VCo3 in I4/mmm by DFT (PBEsol) => volume 10.6 Å³/atom; vs observed: VCo3 (P6/mmm): volume 11.21 Å³/atom (diffraction)
InGa2AlO6 in R3, -1.5% biaxial strain in the (0001) plane by DFT (PBEsol) => volume 10.0 Å³/atom
Au7 Pd1 in Cmmm, -2% uniaxial deformation along [100] by DFT (PBEsol) => volume 16.9 Å³/atom
La1 Lu1 Mg1 O4 in I4mm by DFT (r2SCAN) => volume 12.6 Å³/atom
SbSeI (antimony selenide iodide) in Pnma, -0.5% uniaxial deformation along [100] by PET-OMAD-S+D3(BJ) (machine-learned potential) => volume 28.1 Å³/atom; vs observed: unstrained SbSeI (Pnma): volume 31.15 Å³/atom (diffraction)
Ta4Ru2C3N3 in P-62m by DFT (PBEsol) => volume 10.5 Å³/atom
Ti4Co7Ge3Si3 in R3m, at 2 GPa by DFT (r2SCAN) => volume 12.4 Å³/atom
Cs2LuAgI6 in Fm-3m by DFT (PBEsol) => volume 41.1 Å³/atom
zinc-blende Si0.5Ge0.5 by DFT (LDA) => volume 20.6 Å³/atom
C4 Ge4 Si7 Zr1 in P3m1 by DFT (PBEsol) => volume 14.8 Å³/atom
Ba1 S3 Sn1 in P63/mmc by DFT (r2SCAN) => volume 26.1 Å³/atom
TiSiC2 in P3m1 by RPBE => volume 12.1 Å³/atom
Ni2 Pd1 in Immm, -2% equibiaxial strain in (010) by DFT (PBEsol) => volume 11.7 Å³/atom
Sr2HfRuO6 in I4/m, +2.4% uniaxial strain along [100] by SevenNet-l3i5 (machine-learned potential) => volume 13.3 Å³/atom
Mo2 S7 Te1 W2 in P3m1, +0.75% equibiaxial strain in (0001) by PET-OMAD-S+D3(BJ) (machine-learned potential) => volume 17.3 Å³/atom
ordered Mg0.5Zn0.5O in P-4m2 by AM05 => volume 12.0 Å³/atom